Calculated properties

At the RPBE level, Mg2TiO6Te [P-3, trigonal] (compare: mixture) shows a volume in RPBE of 15.75 Å³ per atom and a formation energy in RPBE of -2.178 eV per atom. According to r2SCAN+U, TiZnY2O6 [P21/m, monoclinic] has a computed band gap of 3.74 eV. According to r2SCAN, D022 Ni3V [I4/mmm, tetragonal] has a bulk modulus of 241 GPa. At the G0W0 from r2SCAN level, ZrCs2F6 [P-3m1, trigonal] shows a least direct gap by G0W0 from r2SCAN of 11.51 eV and an excess of the least direct gap over the band gap by G0W0 from r2SCAN of 0.00 eV. According to r2SCAN, V3Mg2N5 [P-1, triclinic] (no spin) has a density of 5.02 g/cm³, a cohesive energy of 5.27 eV/atom and a states at Fermi level of 0.276 per eV per atom. At the r2SCAN+rVV10 level, AlNi2KO6 [C2/m, monoclinic] shows a shear modulus of 42.9 GPa and a Young's modulus of 109 GPa. At the r2SCAN level, MoHfSi [Pnma, orthorhombic] shows a volume of 16.4 Å³/atom. At the HSE06 level, BeLuRbF6 [P21/m, monoclinic] shows a computed band gap of 9.82 eV. According to r2SCAN, CsPbO4C [P-6, hexagonal] has a net magnetic moment of 0.00 μB/atom. According to r2SCAN+rVV10, Pd3Te4 [R-3m] has a formation energy of -0.31 eV/atom. According to r2SCAN+U+rVV10, Mn2TbSmO6 [Pmn21, orthorhombic] (remark: 4f levels left out) has a computed band gap of 0.38 eV. At the r2SCAN+U level, WMnNiO6 [P42nm, tetragonal] shows a volume of 10.2 Å³/atom. According to PBE, SnNi2Sc [P63/mmc, hexagonal] has a formation energy of -0.53 eV/atom. At the PBEsol level, CoSc2Lu [Cmcm, orthorhombic] shows a volume of 20.4 Å³/atom. At the r2SCAN+U with independent particles and HSE06's gap, at long wavelengths level, Li6Mn3Sn5O16 [Pc] (gap: HSE06, wavelength: 589, thickness: 500) shows a long-wave refractive index by independent particles of 1.87 and a long-wave birefringence by independent particles of 0.083. At the r2SCAN+rVV10 level, LaFeB [P4/nmm] shows a formation energy of -0.22 eV/atom. According to r2SCANh, Sr3GaP3 [Cmce] has a volume of 26.7 Å³/atom. In the lab, it shows a volume of 26.57 Å³/atom (200 K, diffraction). According to r2SCAN, perovskite GaGdO3 has a largest atomic moment of 6.86 μB, a magnetisation of 0.00 T and a lead of parallel spins over the best other order of -2 meV per magnetic atom. According to r2SCAN+U, ZnK2SiO4 [I-4, tetragonal] has a net magnetic moment of 0.00 μB/atom. At the r2SCAN level, NiF3 [R-3, rhombohedral] shows a computed least direct gap of 1.03 eV. At the PBE level, KIF4 [I4/mcm] shows a formation energy of -1.95 eV/atom. At the HSE06 level, LaBO3 [R-3c, rhombohedral] shows a computed band gap of 6.31 eV. At the HSE06 level, MgLiN [P3m1, trigonal] shows a computed least direct gap of 3.29 eV. When MgLiN (alloy, Fm-3m) is measured, the band gap is 3.3 eV. At the r2SCAN level, FeBe4Si [F-43m] shows a shear modulus of 176 GPa and a Young's modulus of 401 GPa.